{"compound": "Pt3NiV2Si2", "space_group": "Pm", "method": "PBE", "volume [Å³/atom]": 14.1}
{"compound": "B1 lithium chloride", "system": "[001] axis strained uniaxially by +1.6%", "lab value": "unstrained LiCl (Fm-3m): volume = 17.00 Å³/atom (diffraction)", "method": "PBE", "volume [Å³/atom]": 17.2}
{"compound": "A-site-ordered perovskite DyMn₄Cu₃O₁₂", "method": "PBE+U", "volume [Å³/atom]": 10.2}
{"compound": "tetragonal Sr₂TiRuO₆", "space_group": "P4/mbm", "system": "(001) plane strained biaxially by +1%", "method": "PBE", "volume [Å³/atom]": 12.5}
{"compound": "tetragonal WCoCuAl", "space_group": "P4mm", "system": "[100] axis strained uniaxially by +1%", "method": "PBEsol", "volume [Å³/atom]": 12.6}
{"compound": "Be2NiCdAl2", "space_group": "Pm", "system": "at 12 GPa", "method": "PET-OMAD-S (machine-learned potential)", "volume [Å³/atom]": 12.5}
{"compound": "TiWAl2", "space_group": "P3m1", "method": "PBE", "volume [Å³/atom]": 16.2}
{"compound": "orthorhombic Sc₄Al₃N₇", "space_group": "Immm", "system": "(001) plane strained biaxially by +1.2%", "method": "MACE-MPA-0 (machine-learned potential)", "volume [Å³/atom]": 10.5}